Q: What does DFT-HSE06 give for InPb₂ (space group I4/mmm)?
A: The V/N is 29.6 Å³ per atom.

Task: estimate the PET-OMat-S (machine-learned potential) result for Mn₅Ga₂Pb (space group I4̄m2) (remark: not the ground state).
Answer: shear modulus (VRH average) 52.36 GPa, modulus of elasticity (Hill average) 125.6 GPa, largest normal-mode wavenumber at the simulation cell's Brillouin-zone center 245.2 1/cm, ν (Hill average) 0.200, longitudinal sound speed in the polycrystalline material 3.965 km/s and transverse acoustic velocity vT in polycrystalline form 2.429 km/s

Q: What does PBEsol+SOC give for gamma-MnS (remark: not the ground state)?
A: The density of states within about 0.2 eV of the Fermi energy is 0.474 states/eV per atom, the maximum local spin moment is 4.282 Bohr magnetons and the largest single-atom μ_orb (magnitude) is 0.004 Bohr magnetons.
In experiments on it, the ordered moment is 5 μB (wurtzite, for Mn).

Task: estimate the LAK result for Ge₂Bi₂Te₅ (space group P1) (P1-ordered, unlike-pair fraction 61%) (remark: doubtful: it includes the strain energy of another functional's geometry).
Answer: ΔHf 0.00 eV atom⁻¹
As measured, Ge2Bi2Te5 (P-3m1) has a formation enthalpy of -210 kJ/mol, or -0.2418 eV/atom (powder, 298 K, EMF of concentration cells).

Q: What does r²SCAN+D3(BJ) give for C₆H₃Cl₃ (space group C2/c) (at p = 4 GPa)?
A: The calculated band-gap energy is 3.29 eV.

Task: estimate the DFT-PBEsol result for ordered In₁.₂₅Al₀.₇₅NAs (space group R3m).
Answer: density of states within about 0.4 eV of the Fermi energy 0.090 states/eV per atom

Task: estimate the DFT (LDA) result for ordered Zr₀.₅Ti₀.₅S₀.₅Se₁.₅ (space group Pm) (+1.5% strain along [001], no Poisson relaxation).
Answer: density of states within about 0.2 eV of the Fermi energy 0.152 states/eV per atom

Q: What does HSE06+D3(BJ) give for C26H18Se2 (space group P-1) (at 2 GPa) (remark: doubtful: the cell isn't fully relaxed)?
A: The lowest optical phonon frequency at Γ (imaginary shown as negative) is 41.57 1/cm.